First-principles data

CoNi3 (R-3m, no. 166) / r2SCAN meta-GGA / net spin moment 0.99 μ_B/atom [measured: CoNi3 (Fm-3m): saturation moment per atom = 0.9 μB (extrapolated to 0 K and infinite field, magnetic induction)]
F6FePb (Fm-3m, no. 225) / LDA+U / net spin moment 0.53 μ_B/atom
L12 FePt3 (Pm-3m) / GGA-PBEsol (remark: not the ground state) / net spin moment 1.05 μ_B/atom [measured: FePt3 (disordered fcc, Fm-3m): saturation moment per atom = 1 μB (disordered by cold working, low temperature)]
Co4Ga3Mn (R-3m, no. 166), (0001) in-plane biaxial strain of -3.6% / PBEsol+SOC / net spin moment 0.56 μ_B/atom
Fe2Ni3Pd (P4/mmm, no. 123) / PBEsol+SOC / net spin moment 1.22 μ_B/atom
ordered RuNiGe0.5Si0.5 (P4mm, no. 99) / PBEsol+SOC / net spin moment 0.25 μ_B/atom
Co2GaHg3Ni2 (Fmmm, no. 69) / rev-vdW-DF2 / net spin moment 0.17 μ_B/atom
MoO6TaV2 (R3, no. 146), P = 5 GPa / r2SCAN+rVV10 (remark: doubtful) / net spin moment 0.30 μ_B/atom
Ba2LaRuO6 (P-1), +1% biaxial strain in the (100) plane / HSE06 hybrid DFT (remark: not the ground state) / net spin moment 0.30 μ_B/atom
Co2GdSi2 (P4/mmm, no. 123), cell parameters taken from GdIr2Si2 / r2SCAN meta-GGA / net spin moment 0.19 μ_B/atom
CeCuOS (P4/nmm, no. 129) / WC / net spin moment 0.24 μ_B/atom
Cs2F5Ni (P4/mmm, no. 123), uniaxial [001] strain of -3.6% / sX-LDA / net spin moment 0.00 μ_B/atom
Zr2CoIr3In2 (C222), +3% biaxial strain in the (010) plane / GGA-PBEsol / net spin moment 0.07 μ_B/atom
cubic F6MnZr / optB88-vdW+SOC / net spin moment 0.62 μ_B/atom
S5SeTaV2 (P3m1, no. 156) / BEEF-vdW (remark: doubtful: it relaxed to a cell whose proportions differ from the given one's by over 8%) / net spin moment 0.22 μ_B/atom
CuF6Pt (R-3, no. 148), uniaxial ε_[0001] = +2%, ε⊥ = 0 / HSE06 hybrid DFT / net spin moment 0.12 μ_B/atom
CrFe4Pd (F-43m) / MS1 / net spin moment 1.99 μ_B/atom
CoNi4Pd (Cmmm, no. 65), (001) in-plane biaxial strain of +1.5% / GGA-PBEsol / net spin moment 0.80 μ_B/atom
Mn4NbPb (F-43m, no. 216) / r2SCAN meta-GGA / net spin moment 2.17 μ_B/atom
Cr2F6Sr (P-31m, no. 162) / PBEsol+SOC / net spin moment 0.89 μ_B/atom
FeGaMnNi (F-43m, no. 216), P = 5 GPa / WC / net spin moment 1.00 μ_B/atom [measured: FeGaMnNi (F-43m) at ambient pressure: saturation moment per atom = 0.8625 μB (5 K, SQUID magnetometry)]
Heusler MnCo2Si (Fm-3m), +4.5% biaxial strain in the (110) plane, other dimensions held / HSE06 hybrid DFT / net spin moment 1.40 μ_B/atom [measured: unstrained MnCo2Si (Fm-3m): saturation moment per atom = 1.27 μB]
MnAu2Ga (Fm-3m), +1.2% uniaxial strain along [110] / r2SCAN meta-GGA / net spin moment 1.04 μ_B/atom
Ga2NiSe4 (I-4, no. 82) / DFT-LDA / net spin moment 0.18 μ_B/atom
Br3Ru (C2/m, no. 12) / r2SCAN+rVV10 / net spin moment 0.25 μ_B/atom
Cu3Au-type Pt3V / HISS (remark: doubtful) / net spin moment 0.32 μ_B/atom [measured: saturation moment per atom = 0.0253 μB (Cu3Au type, atomically ordered)]
D03 AlFe3 / HSE12s (remark: doubtful: the cells may be in different spin or electronic states, so their differences needn't come from the stated change) / net spin moment 2.26 μ_B/atom [measured: saturation moment per atom = 1.3 μB]
CoFe2Pd3 (P2/m, no. 10) / HSE12s / net spin moment 1.73 μ_B/atom
Al2Co6Hf3In (Immm, no. 71) / PBEsol+SOC / net spin moment 0.25 μ_B/atom
Co3FeNi2 (P2/m, no. 10) / DFT-LDA / net spin moment 1.40 μ_B/atom
FeO3Sc (Amm2, no. 38), cell parameters taken from TiFeO3 / PBEsol+SOC / net spin moment 0.80 μ_B/atom
Fe2GdSi2 (I4/mmm, no. 139), cell parameters taken from LaFe2Si2 / TM / net spin moment 1.38 μ_B/atom